r2SCAN run on Ni3Ru3MoTi in No. 99 finished: cell volume per atom = 12.9 Å^3/atom
PET-MAD-S 1.6 (machine-learned potential) run on Ba2ZrSnO6 in P4/mmm, +1.5% uniaxial strain along [001] finished: cell volume per atom = 14.6 Å^3/atom
PET-OMAD-S (machine-learned potential) run on Sn2SiGe3 in No. 156 finished: cell volume per atom = 26.0 Å^3/atom
r2SCAN run on AgZr2 in No. 139 finished: cell volume per atom = 21.3 Å^3/atom [lab value: volume 21.08 Å³/atom (diffraction)]
MACE-MPA-0 (machine-learned potential) run on KLaZr2O6 in Pmm2, at 4 GPa finished: cell volume per atom = 14.3 Å^3/atom
PBE run on LiCuO in I4/mmm finished: cell volume per atom = 11.7 Å^3/atom [lab value: volume 11.50 Å³/atom (diffraction)]
MACE-MPA-0 (machine-learned potential) run on VTiC2 in No. 166 finished: cell volume per atom = 9.5 Å^3/atom
PBEsol run on AuMnP in No. 189 finished: cell volume per atom = 15.1 Å^3/atom
revTPSS run on wurtzite SiC finished: cell volume per atom = 10.3 Å^3/atom [lab value: volume 10.34 Å³/atom (diffraction)]
PBEsol run on TiMoN2 in No. 166 finished: cell volume per atom = 9.6 Å^3/atom
r2SCAN run on Cr3Mo4TiN8 in No. 156, at 6 GPa finished: cell volume per atom = 9.1 Å^3/atom
PET-MAD-S 1.6 (machine-learned potential) run on ordered In0.75Ga0.25Te0.5Se0.5 in No. 22, +2% uniaxial strain along [001] finished: cell volume per atom = 30.3 Å^3/atom